Simulation summary

When Y2As (P4/nmm) is calculated with PBEsol, the enthalpy of formation is -1.0 eV/atom.
We ran r2SCAN on Ba2OPo (P4/nmm) and found that its density ρ is 6.220 g/cm^3, its average nearest-neighbour interatomic distance is 2.811 Å, its a-axis length is 5.122 Å, its c-axis lattice parameter is 10.17 Å and its avg. 1NN shell distance (Ba site) is 2.658 Å.
When BaCu2O4 (I41/a) is calculated with PBEsol (remark: doubtful), the effective mass of electrons is 5.73 m_0.
When KAgTlAlS4 (I-4, No. 82) is calculated with r2SCAN, the enthalpy of formation is -0.8 eV/atom.
We ran PET-OMat-S (machine-learned potential) on Cu3AsS4 (Pm, No. 6) and found that its enthalpy of formation is -0.1 eV/atom. When Cu3AsS4 (enargite, Pmn21) is measured, the formation enthalpy is -0.2319 eV/atom (298.15 K).
When milotaite (PdSbSe) is calculated with PBEsol, the enthalpy of formation is -0.4 eV/atom.
We ran r2SCAN on ordered Cd0.5Hg0.25Mg0.25Te (Cm, No. 8) and found that its direction-averaged hole mass m_h (harmonic mean) is 0.204 m_0.
When ordered Mg0.4Zn0.6S0.2Te0.8 (R3m, No. 160) is calculated with r2SCAN, the theoretical smallest direct gap is 1.134 eV.
When C10Br8N2 (P21/c) is calculated with r2SCAN+D3(BJ), the a-axis length is 6.067 Å, the b-axis length is 10.69 Å, the c-axis lattice parameter is 12.84 Å, the density ρ is 3.144 g/cm^3, the average nearest-neighbour interatomic distance is 1.583 Å and the β (conventional cell) is 92.86 degrees.
We ran HLE17 on Sn2Te5 (C2/m, No. 12) and found that its effective mass of electrons is 0.26 m_0.
When Cs6H2ClF3 (Cm, No. 8) is calculated with SevenNet-0 (machine-learned potential), the bulk modulus is 13 GPa.
We ran MS-B86bl on Cu3Pb (R-3m) (remark: doubtful: it includes the strain energy of another functional's geometry) and found that its total-energy difference E − E_Pmmn is -28.99 meV/atom.
We ran PBEsol on W2Co3Al (P4/mmm) and found that its enthalpy of formation is -0.2 eV/atom.
We ran WC on HfIr5Al4 (P4/mmm) and found that its density of states within about 0.2 eV of the Fermi energy is 0.227 states/eV per atom.
When KMg4Bi3 (P4/mmm, No. 123) is calculated with PET-OMat-S (machine-learned potential), the cell volume per atom is 33 Å3/atom.
We ran r2SCAN+D3(BJ) on Hf2NbS3Te3 (P3m1, No. 156) and found that its a-axis length is 3.680 Å, its c-axis lattice parameter is 19.14 Å, its density ρ is 6.870 g/cm^3, its average nearest-neighbour interatomic distance is 2.665 Å, its shortest Nb–X distance (X in the first shell) is 2.507 Å and its maximum distance from Nb to its first-shell neighbors is 2.507 Å.
We ran MACE-MPA-0 (machine-learned potential) on ordered Cd0.8Hg0.2S (R-3m, No. 166) and found that its cell volume per atom is 21 Å3/atom.
We ran PBEsol on HfGeSe (P4/nmm, No. 129) and found that its enthalpy of formation is -1.0 eV/atom.
We ran PBEsol on BaSrTi2O6 (P4/mmm) and found that its cell volume per atom is 12 Å3/atom.
When tantalum diselenide (P21/c, No. 14) is calculated with PBEsol, the enthalpy of formation is -0.6 eV/atom.
We ran PBEsol on SnCd4Se4Te (R3m, No. 160) ((0001) biaxial strain, ε = +2.4%) and found that its cell volume per atom is 25 Å3/atom.
We ran r2SCAN on Rh2Ni12CuAg (Cmmm, No. 65) and found that its magnetic moment is 0.7 μB per atom.
We ran revTPSS on Pb2CdBr6 (P-31m) (remark: doubtful: it includes the strain energy of another functional's geometry) and found that its enthalpy of formation is -1.0 eV/atom.
When GaB2As2Sb (Imm2, No. 44) ((100) biaxial strain, ε = +1%) is calculated with HSE06, the density of states within about 0.2 eV of the Fermi energy is 0.055 states/eV per atom.
When PuRh3 (Pm-3m, No. 221) ((110) biaxial strain, ε = +3%) is calculated with r2SCAN, the cell volume per atom is 16 Å3/atom. When unstrained PuRh3 (Pm-3m) is measured, the volume is 16.51 Å³/atom (diffraction).
We ran r2SCAN on InF3 (R-3c) (-1% biaxial strain in the (0001) plane) and found that its theoretical smallest direct gap is 5.086 eV. When unstrained InF3 (R-3c) is measured, the band gap is 8.2 eV.
When In2N (P63mc, No. 186) is calculated with PET-OMat-S (machine-learned potential), the cell volume per atom is 18 Å3/atom.
When Fe4CoGa2 (R-3m) is calculated with PBEsol, the cell volume per atom is 11 Å3/atom.
When tetragonal triuranium silicide is calculated with r2SCAN-L, the enthalpy of formation is -0.2 eV/atom. Experiment gives it a formation enthalpy of -105 kJ/mol (at 298 K, by calorimetry).
When ordered InAs0.25P0.25Sb0.5 (I-4, No. 82) (strained +1.5% in shear between [001] and [110]) is calculated with HSE06, the theoretical band gap E_g is 0.5 eV.
We ran rev-vdW-DF2 on ordered Zn0.5Hg0.5S0.25Se0.75 (R3m, No. 160) (fixed Cd2Hg2SSe3 cell) and found that its theoretical band gap E_g is 0.0 eV.
We ran PBEsol on V2PdAuS4 (P-3m1, No. 164) and found that its theoretical band gap E_g is 0.0 eV.